{"compound": "Ba2ZrTiO6", "space_group": "P4/mmm", "system": "at 8 GPa", "method": "r2SCAN+SOC", "volume per atom [Å3/atom]": 13.2}
{"compound": "Hf₃S₇SeZr", "space_group": "Cm", "system": "+1.2% uniaxial strain along [010]", "method": "PBE+D3(BJ)", "volume per atom [Å3/atom]": 22.1}
{"compound": "Si₄TaTi₃", "space_group": "Pmmm", "system": "-0.5% biaxial strain in the (100) plane", "method": "PET-OMat-S (machine-learned potential)", "volume per atom [Å3/atom]": 15.0}
{"compound": "K₂LiO₆Os₂", "space_group": "R3̄", "system": "-1.6% uniaxial strain along [0001]", "method": "SevenNet-l3i5 (machine-learned potential)", "volume per atom [Å3/atom]": 14.0}
{"compound": "CN₅Ta₆", "space_group": "P2/m", "system": "at 1.5 GPa", "method": "DFT (PBE)", "volume per atom [Å3/atom]": 10.9}
{"compound": "Zr2AlC MAX phase", "space_group": "P63/mmc", "system": "+1% uniaxial strain along [0001]", "method": "SevenNet-0 (machine-learned potential)", "volume per atom [Å3/atom]": 17.6}
{"compound": "Rb2BrCl", "space_group": "P4/mmm", "method": "DFT (PBEsol)", "volume per atom [Å3/atom]": 31.7}
{"compound": "zinc-blende GeSn", "method": "CHGNet 0.3.0 (machine-learned potential)", "volume per atom [Å3/atom]": 30.4}
{"compound": "CoCu", "space_group": "Cmmm", "method": "PET-OMat-S (machine-learned potential)", "volume per atom [Å3/atom]": 11.4}
{"compound": "Cd₃HgS₄", "space_group": "P3m1", "method": "DFT (PBEsol)", "volume per atom [Å3/atom]": 25.0}
{"compound": "B2 BeCo", "experiment": "volume 8.85 Å³/atom (diffraction)", "method": "DFT (PBE)", "volume per atom [Å3/atom]": 8.7}
{"compound": "Al₂As₃Ga", "space_group": "P3m1", "method": "DFT (PBEsol)", "volume per atom [Å3/atom]": 22.8}
{"compound": "As", "space_group": "Pm3̄m", "experiment": "As (R-3m): volume 21.33 Å³/atom (78 K, diffraction)", "method": "SCAN", "volume per atom [Å3/atom]": 19.6}
{"compound": "Sr2ZrTiO6", "space_group": "Pmm2", "method": "SevenNet-l3i5 (machine-learned potential)", "volume per atom [Å3/atom]": 13.8}
{"compound": "AlBiO₃", "space_group": "R3m", "method": "DFT (PBE)", "volume per atom [Å3/atom]": 11.5}
{"compound": "Cs2LiInBr6", "space_group": "I4/mmm", "method": "PET-MAD-S 1.6 (machine-learned potential)", "volume per atom [Å3/atom]": 32.5}
{"compound": "hcp Au", "space_group": "P63/mmc", "experiment": "volume 17.77 Å³/atom (diffraction)", "method": "EAM (force field)", "volume per atom [Å3/atom]": 17.0}
{"compound": "CoFeNiPt", "space_group": "Pmm2", "method": "MACE-MPA-0 (machine-learned potential)", "volume per atom [Å3/atom]": 12.6}
{"compound": "Au₂Pb", "space_group": "Fd3̄m", "system": "+2% biaxial strain in the (001) plane", "experiment": "unstrained Au2Pb (Fd-3m): volume 20.75 Å³/atom (diffraction)", "method": "DFT (PBEsol)", "volume per atom [Å3/atom]": 21.2}
{"compound": "rock-salt MgSe", "system": "+0.75% uniaxial strain along [110]", "method": "r2SCAN meta-GGA", "volume per atom [Å3/atom]": 20.6}
{"compound": "orthorhombic Ca₂Si", "method": "DFT (PBEsol)", "volume per atom [Å3/atom]": 26.6}
{"compound": "Hf₂KLaO₆", "space_group": "C2/m", "method": "DFT (PBE)", "volume per atom [Å3/atom]": 19.2}
{"compound": "FeMnNi₆", "space_group": "P4/mmm", "system": "+0.5% biaxial strain in the (100) plane", "method": "MACE-MPA-0 (machine-learned potential)", "volume per atom [Å3/atom]": 11.4}
{"compound": "TiGa3O6", "space_group": "R3", "method": "vdW-DF-cx", "volume per atom [Å3/atom]": 10.3}